DFT results

Br₆Cs₂Te in I4/mmm by evGW@r2SCAN -> calculated bandgap 4.1 eV; vs experiment: Br6Cs2Te (Fm-3m): optical gap 2.68 eV (powder, UV-visible absorption)
MgNiSc2 in P4/mmm by BEEF-vdW -> DOS near EF (about ±0.4 eV) 0.843 states/eV per atom
CsK3Se2 in P-4m2 by PET-MAD-S 1.6 (machine-learned potential) -> G_VRH 5.54 GPa, VRH-averaged elastic modulus E 14.87 GPa, C11 23.97 GPa, C12 13.20 GPa, C13 9.67 GPa, C33 27.76 GPa
potassium sodium cadmium selenide KNaCdSe₂ in I-4m2 by DFT-PBEsol -> CBM effective mass 0.16 m0
wurtzite MgTe in P63mc, -1.5% biaxial strain in the (0001) plane by DFT-HSE06 -> volume 33 Å^3/atom; vs experiment: unstrained MgTe (P63mc): volume 32.42 Å³/atom (diffraction)
AgInTe2 in I-42d by DFT-HSE06 (remark: without LO-TO splitting) -> maximum zone-center phonon frequency (no LO-TO splitting) 165 cm^-1; vs experiment: highest zone-centre phonon 168 cm⁻¹ (far-infrared reflectivity)
ilmenite NiO₃Ti in R-3 by PBEsol+U (remark: not the ground state) -> net magnetic moment μ 0.4 μ_B/atom; vs experiment: saturation moment per atom 0.446 μB (in a saturating field, 1.5 K, pulsed-field magnetisation)
silver thallium bismuth chloride Ag₂TlBiCl₆ in R3 by SG4 (remark: doubtful: it includes the strain energy of another functional's geometry) -> formation energy per atom -0.7 eV per atom